Simulation summary

| crystal | space group | case | functional | remark | result | expt. |
|---|---|---|---|---|---|---|
| Gd2Ti2O7 | C2/m | - | EV93 | - | largest spin moment on one atom 6.749 μB | Gd2Ti2O7 (pyrochlore, Fd-3m): ordered moment 7 μB (polycrystal, for Gd, 0.8 K, on the ordered three quarters of Gd spins, intermediate phase, 160Gd-enriched, polarised neutron diffraction) |
| HfVO4 | C2/m | +2.4% biaxial strain in the (001) plane, other dimensions held | HSE06 hybrid DFT | - | largest spin moment on one atom 1.026 μB; energy relative to the unstrained cell 15.91 meV/atom; mean in-plane stress, positive in tension 8.113 GPa | - |
| pyrochlore yttrium ruthenate | - | -3% (001) biaxial strain | HSE06 hybrid DFT | doubtful: the run may have ended in a false, metastable or unconverged electronic or spin state | largest spin moment on one atom 0.075 μB | unstrained Y2Ru2O7 (cubic pyrochlore, Fd-3m): ordered moment 1.36 μB (for Ru, neutron powder diffraction) |
| MgV2O5 | Cmcm | under +3.38% shear between [001] and [100] | B3PW91 | - | largest spin moment on one atom 1.019 μB | - |
| MgVF6 | C2/m | -1% (100) biaxial strain | DFT (PBEsol) | - | largest spin moment on one atom 0.896 μB; energy relative to the unstrained cell 0.691 meV/atom; mean in-plane stress, positive in tension -0.850 GPa | - |
| CoFCl | P21/m | spins parallel | LDA+U | doubtful: the run may have ended in a false, metastable or unconverged electronic or spin state | largest spin moment on one atom 2.529 μB | - |
| Fe2As2N3Br3 | P1 | - | rVV10 | - | largest spin moment on one atom 2.697 μB | - |
| LuCoF5 | C2/c | - | r2SCAN meta-GGA | - | largest spin moment on one atom 2.772 μB | - |
| Rb2Ag3CrO4 | Ibam | - | PBE+U | - | largest spin moment on one atom 2.030 μB | - |
| Cs2FeBrF6 | I4/mmm | +2.4% [110] uniaxial strain | r2SCAN meta-GGA | - | largest spin moment on one atom 4.219 μB; energy relative to the unstrained cell 1.088 meV/atom; uniaxial stress, positive in tension 1.000 GPa | - |
| Na2FeSnSe4 | I-4 | - | DFT (PBEsol) | not the ground state | largest spin moment on one atom 3.138 μB | - |
| PbMoF6 | P312 | -1.5% [0001] uniaxial strain | DFT-LDA | - | largest spin moment on one atom 1.625 μB | - |
| BaCr2O5 | Pmmn | - | r2SCAN+rVV10 | - | largest spin moment on one atom 1.585 μB | - |
| Sn2MnSe3S3 | Cm | +1.5% (001) biaxial strain | r2SCAN meta-GGA | - | largest spin moment on one atom 3.392 μB | - |
| TlUF6 | R-3 | - | PBEsol+U | - | largest spin moment on one atom 1.087 μB | - |
| Gd6Pd7Cd | R-3 | - | PBE+U | - | largest spin moment on one atom 6.950 μB | - |